W$_{2}$Mo$_{5}$ [I4/mmm]; PET-MAD-S 1.6 (machine-learned potential); elastic constant C$_{44}$: 99.73 GPa; polycrystalline Poisson's ratio ν (Hill average): 0.282; polycrystalline P-wave velocity: 5.130 km s⁻¹; transverse wave speed c$_{T}$ in a polycrystalline solid: 2.827 km s⁻¹; Debye characteristic temperature from elastic data: 373.3 K
Fe$_{4}$Pt$_{3}$Ni$_{5}$ [Pm]; HISS (remark: doubtful: the cells may be in different spin or electronic states, so their differences needn't come from the stated change); density of states N(E) averaged over approximately E$_{F}$ ± 0.4 eV: 0.198 states/eV per atom; spin polarisation near the Fermi level: -28.34 %; highest spin moment of any atom: 3.547 μB
lithium monophosphide (LiP) [P2$_{1}$/c], tin dopant on a phosphorus site (Sn$_{\mathrm{P}}$) (4-fold site), 1 in 32; DFT (PBEsol) (remark: doubtful); net magnetic moment of the simulation cell (spin only): 0.161 μB; highest spin moment of any atom: 0.022 μB
NbTeBr$_{3}$ [P2/c], neutral interstitial copper (Cu$_{\mathrm{i}}$), 40-atom cell, from the pure elements; BEEF-vdW (remark: doubtful: it includes the strain energy of another functional's geometry); defect formation enthalpy ΔH$_{f}$: 0.89 eV
Mg2Ta2Ir3 [R-3m], Ag substituting for Ir (11-fold site), 1 in 12; r2SCAN+SOC; density of states N(E) averaged over approximately E$_{F}$ ± 0.4 eV: 0.358 states/eV per atom
ScIn$_{3}$Al$_{4}$N$_{8}$ [P3m1], germanium dopant on an indium site (Ge$_{\mathrm{In}}$) (site 3 of 3), 1 in 9; MACE-MPA-0 (machine-learned potential); ΔE$_{sub}$: -1.24 eV
Zr$_{5}$Te$_{4}$ [I4/m]; DFT (PBEsol); volume per atom: 24.3 A^3/atom [experiment: volume = 24.74 Å³/atom (293 K, diffraction)]
HfNb$_{4}$MoN$_{6}$ [R3]; r2SCAN meta-GGA; density of states N(E) averaged over approximately E$_{F}$ ± 0.4 eV: 0.181 states/eV per atom
CuZn15 [P-6m2], neutral O interstitial, 48-atom cell, Zn-rich; DFT (PBEsol); defect formation enthalpy ΔH$_{f}$: -1.39 eV
Mg$_{2}$Zn$_{3}$SSe$_{4}$ [Imm2], copper dopant on a magnesium site (Cu$_{\mathrm{Mg}}$) (next to 4 Se), 1 in 10; HSE06 hybrid DFT; a-axis lattice constant: 4.018 angstrom; length of lattice vector b: 4.055 angstrom; lattice parameter c: 28.85 angstrom; ⟨d$_{NN}$⟩ (dopant site, 4-fold coordination): 2.436 angstrom; ΔV/V (per-atom volumes): -0.786 %
SnGe$_{11}$ [Pm]; HSE06 hybrid DFT; density of states N(E) averaged over approximately E$_{F}$ ± 0.4 eV: 0.020 states/eV per atom
XA-type Mn$_{2}$CoGa, rhodium dopant on a cobalt site (Rh$_{\mathrm{Co}}$), 1 in 8; DFT (PBEsol) (remark: doubtful); density of states N(E) averaged over approximately E$_{F}$ ± 0.4 eV: 0.528 states/eV per atom; spin polarisation near the Fermi level: 55.41 %; net magnetic moment of the simulation cell (spin only): 16.1 μB; highest spin moment of any atom: 2.656 μB
La$_{3}$Rh$_{2}$ [R$\bar{3}$], zirconium dopant on a lanthanum site (Zr$_{\mathrm{La}}$) (4-fold site), 1 in 18; SevenNet-l3i5 (machine-learned potential); ΔE$_{sub}$: 0.57 eV
langasite-type Ba$_{3}$Fe$_{3}$Si$_{2}$TaO$_{14}$, neutral oxygen vacancy (V$_{\mathrm{O}}$) (site 1 of 3), 46-atom cell; r2SCAN meta-GGA (remark: not the ground state; doubtful); theoretical widest band gap in the vicinity of the Fermi level: 0.929 eV
Ga$_{8}$N$_{2}$AsP$_{3}$Sb$_{2}$ [C2]; HSE06 hybrid DFT; theoretical energy band gap: 1.51 eV
ScNi$_{2}$AsO$_{6}$ [R3], cadmium dopant on a scandium site (Cd$_{\mathrm{Sc}}$), 1 in 4; LDA+U; net magnetic moment of the simulation cell (spin only): 1 μB; highest spin moment of any atom: 1.660 μB